Simulation summary

Task: estimate the HSE06 result for cubic ZrIrAgIn (space group F-43m, #216) (on the lattice of ZrIrCuIn) (remark: without LO-TO splitting).
Answer: highest zone-center phonon 204 cm-1

Task: estimate the SevenNet-l3i5 (machine-learned potential) result for tetragonal Ba2CuO2F2 (space group I4/mmm, #139) (+3.6% shear strain between [110] and [001]) (remark: doubtful: the differences between the cells may be largely numerical noise or rounding; without LO-TO splitting).
Answer: highest zone-center phonon 469 cm-1

Q: What does BLYP+D3(BJ) give for cubic BeCd3S4 (space group P-43m, #215) (remark: without LO-TO splitting)?
A: The highest zone-center phonon is 483 cm-1.

Q: What does PET-OMAD-S (machine-learned potential) give for BiNbO4 (space group I41/amd) (remark: without LO-TO splitting)?
A: The highest zone-center phonon is 855 cm-1.
As measured, BiNbO4 (Pnna) has a highest zone-centre phonon of 894 cm⁻¹ (powder, Raman scattering at room temperature).

Q: What does PBEsol give for tetragonal LaNaOSe (space group P4/nmm, #129) (remark: without LO-TO splitting)?
A: The highest zone-center phonon is 452 cm-1.

Task: estimate the PBEsol result for BaYF5 (space group P4/mmm) (remark: without LO-TO splitting).
Answer: highest zone-center phonon 430 cm-1

Q: What does rVV10 give for orthorhombic NbMoS4 (space group Amm2, #38) (remark: without LO-TO splitting)?
A: The highest zone-center phonon is 375 cm-1.

Q: What does PBEsol give for tetragonal RbCuSe (space group I4/mmm, #139) (remark: without LO-TO splitting)?
A: The highest zone-center phonon is 333 cm-1.

Task: estimate the LDA result for NiAs-type titanium(II) selenide (-1% biaxial strain in the (11-20) plane) (remark: without LO-TO splitting).
Answer: highest zone-center phonon 293 cm-1

Q: What does PET-OMat-S (machine-learned potential) give for monoclinic AgCuSn (space group Cc, #9) (remark: without LO-TO splitting)?
A: The highest zone-center phonon is 155 cm-1.

Q: What does SevenNet-0 (machine-learned potential) give for orthorhombic HfZr2TiN2 (space group Amm2, #38) (remark: without LO-TO splitting)?
A: The highest zone-center phonon is 513 cm-1.

Task: estimate the PET-MAD-S 1.6 (machine-learned potential) result for NbRuBi (space group F-43m) (remark: without LO-TO splitting).
Answer: highest zone-center phonon 214 cm-1

Q: What does PET-MAD-S 1.6 (machine-learned potential) give for tetragonal TiZn (space group P4/nmm, #129) (on the lattice of TiAg) (remark: without LO-TO splitting)?
A: The highest zone-center phonon is 222 cm-1.

Task: estimate the HSE06 result for Ni6TaSb (space group Cmmm) (on the lattice of Ni6BiSb) (remark: doubtful: it relaxed to a cell whose proportions differ from the given one's by over 8%; without LO-TO splitting).
Answer: highest zone-center phonon 237 cm-1

Q: What does vdW-DF-cx give for tetragonal AuCu2PSe4 (space group I-42m, #121) (remark: without LO-TO splitting)?
A: The highest zone-center phonon is 338 cm-1.

Task: estimate the HSE06 result for monoclinic In2Ti2O7 (space group C2/m, #12) (-3% biaxial strain in the (001) plane) (remark: without LO-TO splitting).
Answer: highest zone-center phonon 931 cm-1